When a sheet of 2H-MoTe2 (P63/mmc) (2 layers) is calculated with r2SCAN+rVV10, the electron affinity is 3.92 eV. When MoTe2 (P63/mmc) is measured, the electron affinity is 4.14 eV (film, 5.6 nm, UPS valence edge combined with the Tauc gap).

We ran revPBE on the (11-20) surface plane of In3AsSb2 (P3m1, No. 156) (9.0 Å thick film) and found that its electron affinity is 3.57 eV.

When the (010) surface plane of monoclinic Sr2ZnWO6 (11.2 Å thick film) is calculated with PBEsol, the electron affinity is 3.80 eV.

We ran TPSS on the (11-20) surface of CuPt-ordered Ga2PAs (R3m) (11.8 Å film) and found that its electron affinity is 4.04 eV.

When the (11-20) surface of TlGaPAs (P3m1) (6.1 Å film) is calculated with PBE, the electron affinity is 4.65 eV.

We ran revPBE on a nanosheet of MoSSe (remark: doubtful) and found that its electron affinity is 4.15 eV.

We ran PBE on the (11-20) surface plane of InBP2 (P3m1, No. 156) (3.6 Å thick film) and found that its electron affinity is 4.40 eV.

We ran PBE on the (010) surface of SnSi3 (Fmm2) (4.8 Å film, hydrogen-capped) and found that its electron affinity is 3.87 eV.

When the (11-20) surface plane of LiNbO3-type LiTaO3 (7.7 Å thick film) is calculated with PBE, the electron affinity is 3.86 eV.

When a nanosheet of Al4TeSeSO is calculated with r²SCAN (remark: doubtful), the electron affinity is 4.05 eV.

We ran PBE on the (11-20) surface plane of MgZnO2 (R3m, No. 160) (9.7 Å thick film) and found that its electron affinity is 3.60 eV.

We ran HSE06@PBE on a nanosheet of InS (P63/mmc, No. 194) (1-layer slab) and found that its electron affinity is 4.30 eV.

We ran optB88-vdW on the (11-20) surface plane of anti-CdCl2-type Cs2O (R-3m, No. 166) (10.3 Å thick film) and found that its electron affinity is 1.81 eV. In experiments on Cs2O (R-3m), the electron affinity is 0.6 eV (n-type).

When a nanosheet of ZrSnS4 (P2/m, No. 10) (layer count 2) is calculated with LDA, the electron affinity is 6.65 eV.

We ran LDA on a (11-20) thin film of GaAlAs2 (approximately 8 Å thick, {110} in cubic notation) and found that its electron affinity is 4.38 eV.

We ran PBE+D3 on the (010) surface plane of Na2Ag3Cl5 (C2/m, No. 12) (7.9 Å thick film) and found that its electron affinity is 2.90 eV.